Calculated properties

## CaScCu2Pb2 in P-3m1, +1.5% biaxial strain in the (0001) plane
DFT-r2SCAN results
mean atomic volume: 22 Å³ per atom

## Cu5AuIn2 in I4/mmm
PET-OMAD-S (machine-learned potential) results
mean atomic volume: 14 Å³ per atom

## C2 N2 Ni1 S2 in No. 12
rVV10 results
mean atomic volume: 16 Å³ per atom
experiment: volume 15.96 Å³/atom (2 K, diffraction)

## Cu1 Ni4 Ta1 in No. 216
MACE-MPA-0 (machine-learned potential) results
mean atomic volume: 12 Å³ per atom

## Na6 O1 Te2 in No. 225
MACE-MPA-0 (machine-learned potential) results
mean atomic volume: 25 Å³ per atom

## CoNi5Mg2C2 in I4/mmm
DFT-PBEsol results
mean atomic volume: 11 Å³ per atom

## Cu1 Rh2 V1 in No. 40
DFT-HSE06 results
mean atomic volume: 13 Å³ per atom

## Fe2CoGe in P4/mmm
DFT-PBEsol results
mean atomic volume: 11 Å³ per atom

## Ag3 Pt1 in No. 221, +1% uniaxial strain along [111]
HSEsol results
mean atomic volume: 16 Å³ per atom

## H8 Pd1 Pt1 Sr2 in No. 12
MS1 results
mean atomic volume: 13 Å³ per atom

## Ba1 Be2 Sb2 in No. 139
SCAN results
mean atomic volume: 24 Å³ per atom

## defect chalcopyrite CdIn2Te4 in I-4, at 3 GPa
PET-MAD-S 1.6 (machine-learned potential) results
mean atomic volume: 33 Å³ per atom
experiment: CdIn2Te4 (I-4) at ambient pressure: volume 34.10 Å³/atom (diffraction)

## Bi1 Mg2 O6 Sb1 in No. 148
PBEsol+U+D3(BJ) results
mean atomic volume: 12 Å³ per atom

## Al1 Ga1 Hg1 S3 Se1 in No. 1
DFT-PBEsol results
mean atomic volume: 23 Å³ per atom

## ZnTi in P4/nmm
DFT-r2SCAN results
mean atomic volume: 15 Å³ per atom

## Al3 As1 Ga1 P3 in No. 6
PET-OMAD-S (machine-learned potential) results
mean atomic volume: 21 Å³ per atom